Simulation summary

* rhombohedral ordered BSe0.2S0.8 (R-3m): r²SCAN formation energy -0.4 eV atom⁻¹
* tetragonal samarium rhodium cadmium hydride Sm2Rh2CdH2 (P4/mbm): r²SCAN formation energy -0.6 eV atom⁻¹
* Cs2CoO3 (Cmcm): r2SCAN+U formation energy -1.3 eV atom⁻¹
* ZnO (Pm-3n): r2SCANh formation energy -1.6 eV atom⁻¹; vs experiment: ZnO (zincite, P63mc): formation enthalpy = -348.28 kJ/mol (298 K)
* CdSO4 (Cmcm): r2SCANh formation energy -1.6 eV atom⁻¹; vs experiment: CdSO4 (Pmn21): formation enthalpy = -926.17 kJ/mol (298 K)
* orthorhombic zirconium oxide ZrO2 (Imma): PBE formation energy -3.3 eV atom⁻¹; vs experiment: ZrO2 (monoclinic, P21/c): formation enthalpy = -261.5 kcal/mol (298 K)
* O4N3H9S2 (P1): r2SCAN+D4 formation energy -0.6 eV atom⁻¹
* trigonal copper chromium fluoride CuCrF6 (P312): r2SCAN+U formation energy -2.4 eV atom⁻¹
* rhombohedral rubidium bismuth bromide Rb3Bi2Br9 (R3): r2SCAN+rVV10 formation energy -1.3 eV atom⁻¹
* hexagonal SrZn2 intermetallic (P6_3/mmc): r²SCAN formation energy -0.2 eV atom⁻¹
* triclinic cesium iron oxide Cs3Fe5O10 (P1): r2SCAN+U formation energy -1.5 eV atom⁻¹
* Y2Hf4O5N4 (C2/m): r2SCAN+rVV10 formation energy -2.9 eV atom⁻¹
* monoclinic lithium cobalt fluoride LiCoF4 (P2_1/c): r2SCAN+U formation energy -2.5 eV atom⁻¹
* Tl5Te3 (I4/mcm): PBE formation energy -0.3 eV atom⁻¹; vs experiment: formation enthalpy = -215 kJ/mol (experimental value quoted from earlier work)
* NaSrRuTcO6 (P21): r²SCAN formation energy -1.9 eV atom⁻¹
* tetragonal silver strontium oxide Ag2SrO2 (I4_1/amd): r2SCAN+rVV10 formation energy -1.3 eV atom⁻¹
* cubic WMn2 intermetallic (Fd-3m): PBE formation energy 0.0 eV atom⁻¹
* triclinic scandium zirconium chloride ScZr4Cl5 (P-1): r2SCAN+D4 formation energy -1.6 eV atom⁻¹
* rhombohedral iron vanadium oxide Fe3VO6 (R-3): PBE+U formation energy -1.9 eV atom⁻¹
* rhombohedral potassium copper carbide K3CuC4 (R-3m): r²SCAN formation energy 0.2 eV atom⁻¹
* Pt2HfTe2 (R-3m): optB88-vdW formation energy -0.6 eV atom⁻¹
* MgCo3B2 (P6222), no spin: r²SCAN formation energy -0.2 eV atom⁻¹
* Fe2PtGe (F-43m): r²SCAN formation energy -0.1 eV atom⁻¹
* Pb2MnO2(AsO4) (P21/m): r2SCAN+rVV10 formation energy -1.6 eV atom⁻¹
* tetragonal silver fluoride AgF4 (I4/mmm): PBE formation energy -0.8 eV atom⁻¹
* α-Li2O: PBE formation energy -1.8 eV atom⁻¹; vs experiment: formation enthalpy = -598 kJ/mol (298 K, Kubaschewski thermochemical tables)
* orthorhombic barium gallium nitride Ba3Ga2N4 (Pnna): HSE06 formation energy -0.6 eV atom⁻¹
* cubic LaBe13 intermetallic (Fm-3c): r2SCAN+rVV10 formation energy -0.1 eV atom⁻¹
* KCuS (P4/nmm): r2SCAN+rVV10 formation energy -0.8 eV atom⁻¹
* triclinic Lu2Ba2O4Te (P-1): PBE formation energy -2.9 eV atom⁻¹
* orthorhombic manganese iron cobalt silicide Mn3Fe4Co2Si3 (Imm2): PBE formation energy -0.4 eV atom⁻¹
* TaNiPt (I4mm): r²SCAN formation energy -0.6 eV atom⁻¹